MgNdNi2P2 [P-3m1] | PBEsol+SOC | magnetic moment 0.51 μB per atom
rhombohedral Al2NP [R3m], at p = 2 GPa | HSE | volume 14.7 Å³ per atom
tetragonal SrCuSeF [P4/nmm] | HSE | lattice constant a 4.074 Å | lattice constant c 8.903 Å | density 5.599 g/cm³ | mean distance to the nearest neighbour 2.509 Å; vs experiment: a = 4.063, c = 8.842 Å (diffraction)
monoclinic Hf2Fe3Ni4 [C2/m] | r²SCAN | density of states within about 0.2 eV of the Fermi level 0.865 states/eV per atom | spin polarisation near the Fermi level -41.03 % | largest spin moment on one atom 2.302 μB
Ir8Fe [I4/mmm] | GGA-PBEsol | volume 13.7 Å³ per atom
cubic ScAgLiAl [F-43m] | GGA-PBEsol | formation energy -0.37 eV per atom
Pb2CdSnTe4 [Cmmm] | BEEF-vdW | calculated band gap 0.00 eV
trigonal NbTiMoS6 [P3m1], +2% biaxial (0001) strain at constant perpendicular cell length | rVV10 (remark: doubtful: the average over energy may be far from the value at the Fermi level itself, and can even change the other way) | density of states within about 0.2 eV of the Fermi level 0.560 states/eV per atom
InGa3O6 [Cm] | GGA-PBEsol | formation energy -1.81 eV per atom
tetragonal SrCuMnGe2 [I-4m2], uniaxial strain ε = +1% along [001] | GGA-PBEsol | volume 18.6 Å³ per atom
trigonal Cd3ZnS2Te2 [P3m1] | HSE | calculated band gap 1.05 eV
trigonal Pt2ZnIn2 [P-3m1], at p = 8 GPa | GGA-PBEsol | density of states within about 0.2 eV of the Fermi level 0.275 states/eV per atom | shear modulus (Hill average) 54.50 GPa | Young's modulus (Hill average) 148.3 GPa | elastic constant C11 231.2 GPa | elastic constant C12 153.0 GPa | elastic constant C13 132.7 GPa
orthorhombic Fe5PtPdNi [Amm2], ε_biax = -0.5% in the (001) plane | PBEsol+DMFT | largest lasting moment of a d shell in the paramagnet 2.234 μB | largest instantaneous moment of a d shell 2.600 μB
monoclinic Ca2IrGaO6 [C2/m], ε_biax = -0.75% in the (010) plane | r²SCAN | magnetic moment 0.20 μB per atom
orthorhombic W2Ru5Ni [Amm2] | HSEsol+SOC | calculated band gap 0.00 eV
tetragonal In4GeS3 [I4/mmm], at p = 0.5 GPa | GGA-PBEsol | volume 21.5 Å³ per atom
tetragonal Pd12AuIn3 [P4/mmm] | GGA-PBEsol | reflectance at 589 nm 61.78 % | refractive index at 589 nm 2.448 | extinction coefficient at 589 nm 3.706 | refractive index at 193 nm 1.317 | extinction coefficient at 193 nm 1.460
Ruddlesden-Popper Ba4Zr3S10 [I4/mmm], uniaxial strain ε = +3% along [110] | CHGNet 0.3.0 (machine-learned potential) | volume 27.1 Å³ per atom
MoNbSeTe3 [P3m1], on the lattice of MoVSeTe3 | optB86b-vdW | magnetic moment 0.05 μB per atom
orthorhombic K2Au2HfTe4 [C222] | LDA | median energy of the optical transitions 3.038 eV
Mn3Pt5 [P4/mmm] | r²SCAN+rVV10 (remark: not the ground state) | formation energy -0.54 eV per atom
trigonal K2LiTiCl6 [P-3m1] | PBEsol0 | largest spin moment on one atom 0.860 μB
tetragonal CdB2O4 [I4/m] | evGW@r²SCAN | calculated band gap 5.67 eV
orthorhombic WRu2Pt [Amm2], ε_biax = -3% in the (001) plane | revTPSS | density of states within about 0.2 eV of the Fermi level 0.707 states/eV per atom | energy relative to the unstrained cell 44.62 meV/atom | mean in-plane stress, positive in tension -17.69 GPa